Simulation summary

Calculations on Cs2MnCl6 (Fm-3m) with PBE yield a formation energy of -1.51 eV/atom.

With PBE, we obtain for Cr$_2$V$_2$Si$_3$B$_2$ (Cmmm) a formation energy of -0.35 eV/atom.

With r2SCAN+U, we obtain for LiCoMnO4 (Imma) a formation energy of -1.82 eV/atom.

With r²SCAN, we obtain for Mo$_3$TlTe$_3$ (P6$_3$/m) a formation energy of -0.36 eV/atom.

Calculations on PtCoV (Imm2) (treated as non-magnetic) with r²SCAN yield a formation energy of -0.25 eV/atom.

Calculations on SnIn$_3$CuP$_4$ (R3m) with r2SCAN+rVV10 yield a formation energy of -0.16 eV/atom.

With r2SCAN+rVV10, we obtain for RhAuTeBr$_2$ (P2$_1$/m) a formation energy of -0.38 eV/atom.

With r²SCAN, we obtain for YMnNi4 (Cmmm) a formation energy of -0.32 eV/atom.

With r2SCAN+rVV10, we obtain for Sn2Ge5Te2I10 (P-3m1) a formation energy of -0.30 eV/atom.

Calculations on L12 ZrAl3 (Pm-3m) with PBE yield a formation energy of -0.46 eV/atom. In the lab, ZrAl3 (I4/mmm) shows a formation enthalpy of -206 kJ/mol (at 298 K, by solution calorimetry).

Calculations on Bi$_2$CaBa (Imm2) with r²SCAN yield a formation energy of -0.93 eV/atom.

With PBE, we obtain for CsKSe (P4/nmm) a formation energy of -1.08 eV/atom.